DFT results

Compound, Symmetry, Case, Theory, Remark, Result, measured
MnCoSe2, P-4m2, -, rVV10, doubtful, average DOS within approximately ±0.2 eV of the Fermi level 0.984 states/eV per atom; mean Fermi speed 1.796 10⁵ m/s; spin polarization near the Fermi level -1.74 %; Hill shear modulus 19.45 GPa; polycrystalline Young's modulus (Hill) 48.82 GPa; C11 85.74 GPa, -
CdMgPtSb, F-43m, -, r2SCAN meta-GGA, -, average DOS within approximately ±0.2 eV of the Fermi level 0.505 states/eV per atom; mean Fermi speed 7.102 10⁵ m/s, -
LaAgZn2, F-43m, -, HISS, -, average DOS within approximately ±0.2 eV of the Fermi level 0.393 states/eV per atom; mean Fermi speed 5.558 10⁵ m/s; Hill shear modulus 6.14 GPa; polycrystalline Young's modulus (Hill) 17.84 GPa; C11 89.12 GPa; C12 50.93 GPa, -
D03 Fe3Si, -, -2.4% uniaxial strain along [001], DFT-LDA, -, average DOS within approximately ±0.2 eV of the Fermi level 1.049 states/eV per atom; mean Fermi speed 1.681 10⁵ m/s; spin polarization near the Fermi level 46.27 %; largest atomic spin magnetic moment 2.261 μ_B; E_strained − E_unstrained 3.555 meV per atom; stress along the uniaxial loading direction (positive for tension) -4.946 GPa, unstrained Fe3Si (Fm-3m): ordered moment 2.2 μB (for Fe)
TiMoPd, P4/nmm, on the lattice of VMoPd, DFT (PBEsol), -, average DOS within approximately ±0.2 eV of the Fermi level 0.620 states/eV per atom, -
Al5N2PSbAs, Cm, -, HSE06 hybrid DFT, "doubtful: the cells may differ in a second way, such as a distortion that only some of them made, so their differences needn't come from the stated change", average DOS within approximately ±0.2 eV of the Fermi level 0.151 states/eV per atom, -
TaAgCu4, F-43m, -, HISS, -, average DOS within approximately ±0.2 eV of the Fermi level 0.180 states/eV per atom, -
CaScZn4, Pmmm, -, PBEsol+SOC, -, average DOS within approximately ±0.2 eV of the Fermi level 0.574 states/eV per atom, -
SrPtCu4, P-6m2, -, DFT-LDA, -, average DOS within approximately ±0.2 eV of the Fermi level 0.283 states/eV per atom, -
YNb2B6, P6/mmm, -, optB88-vdW, -, average DOS within approximately ±0.2 eV of the Fermi level 0.244 states/eV per atom, -
MnFe2Al3, P4/mmm, -, DFT (PBEsol), -, average DOS within approximately ±0.2 eV of the Fermi level 0.922 states/eV per atom; spin polarization near the Fermi level -68.44 %; Hill shear modulus 99.64 GPa; polycrystalline Young's modulus (Hill) 251.3 GPa; C11 257.6 GPa; C12 131.9 GPa, -
Y2Co2RhGe, C2/m, -, vdW-DF-cx, -, average DOS within approximately ±0.2 eV of the Fermi level 0.858 states/eV per atom, -
Fe6ZnGe, P4/mmm, -1.6% biaxial strain in the (001) plane, AM05, -, average DOS within approximately ±0.2 eV of the Fermi level 0.527 states/eV per atom; spin polarization near the Fermi level -37.69 %; largest atomic spin magnetic moment 2.428 μ_B, -
NiSi2, Fm-3m, +2.4% biaxial strain in the (111) plane, r2SCAN meta-GGA, -, average DOS within approximately ±0.2 eV of the Fermi level 0.286 states/eV per atom; mean Fermi speed 6.576 10⁵ m/s; direction-averaged ω_p 5.482 eV; unscreened plasma energy in the basal plane 5.631 eV; Drude plasma energy ħω_p along the c axis 5.172 eV; ρ_0λ averaged over transport directions 13.30 10⁻¹⁶ Ω m², unstrained NiSi2 (Fm-3m): plasma energy 4.6 eV (Drude fit to optical constants)
HfMnCoRh, F-43m, -, DFT-LDA, -, average DOS within approximately ±0.2 eV of the Fermi level 0.511 states/eV per atom; mean Fermi speed 2.977 10⁵ m/s; spin polarization near the Fermi level -36.94 %; largest atomic spin magnetic moment 3.326 μ_B, -
WCu5, P-62m, -, DFT (PBEsol), -, average DOS within approximately ±0.2 eV of the Fermi level 0.404 states/eV per atom; Hill shear modulus 68.59 GPa; polycrystalline Young's modulus (Hill) 184.2 GPa; C11 308.3 GPa; C12 176.3 GPa; C13 114.4 GPa, -
Ni2B, I4/mcm, +2.4% uniaxial strain along [001], r2SCAN meta-GGA, -, average DOS within approximately ±0.2 eV of the Fermi level 0.558 states/eV per atom; E_strained − E_unstrained 4.344 meV per atom; stress along the uniaxial loading direction (positive for tension) 6.826 GPa, -
BaMgAg2In, I-4m2, -, r2SCAN meta-GGA, -, average DOS within approximately ±0.2 eV of the Fermi level 0.568 states/eV per atom; direction-averaged ω_p 4.787 eV; unscreened plasma energy in the basal plane 5.271 eV; Drude plasma energy ħω_p along the c axis 3.629 eV; ρ_0λ averaged over transport directions 15.76 10⁻¹⁶ Ω m²; basal-plane resistivity scaling figure of merit (ρ_0λ) 13.11 10⁻¹⁶ Ω m², -
Pb2TeSe6, C2/m, -, DFT-LDA, doubtful, average DOS within approximately ±0.2 eV of the Fermi level 0.309 states/eV per atom, -
MoNi2Zn, P4/mmm, -, DFT (PBEsol), -, average DOS within approximately ±0.2 eV of the Fermi level 0.725 states/eV per atom; mean Fermi speed 3.536 10⁵ m/s; Hill shear modulus 98.22 GPa; polycrystalline Young's modulus (Hill) 255.0 GPa; C11 365.0 GPa; C12 111.0 GPa, -
InAlGe2, P4/mmm, -, WC, doubtful, average DOS within approximately ±0.2 eV of the Fermi level 0.394 states/eV per atom; mean Fermi speed 10.35 10⁵ m/s, -
La2PdCu, P4/mmm, -, HSE06 hybrid DFT, -, average DOS within approximately ±0.2 eV of the Fermi level 0.819 states/eV per atom; mean Fermi speed 4.851 10⁵ m/s; Hill shear modulus 17.30 GPa; polycrystalline Young's modulus (Hill) 47.37 GPa; C11 92.07 GPa; C12 45.44 GPa, -
L12 Mn3Ge, Pm-3m, +2.4% uniaxial strain along [001], DFT (PBEsol), -, average DOS within approximately ±0.2 eV of the Fermi level 1.115 states/eV per atom; mean Fermi speed 1.897 10⁵ m/s; spin polarization near the Fermi level 59.64 %; largest atomic spin magnetic moment 1.716 μ_B; E_strained − E_unstrained 1.683 meV per atom; stress along the uniaxial loading direction (positive for tension) 2.218 GPa, "unstrained Mn3Ge (Pm-3m): ordered moment 0.87 μB (powder, for Mn, saturation magnetisation per Mn)"
Ca2LaC2, R-3m, -, r2SCAN+D3(BJ), -, average DOS within approximately ±0.2 eV of the Fermi level 1.522 states/eV per atom, -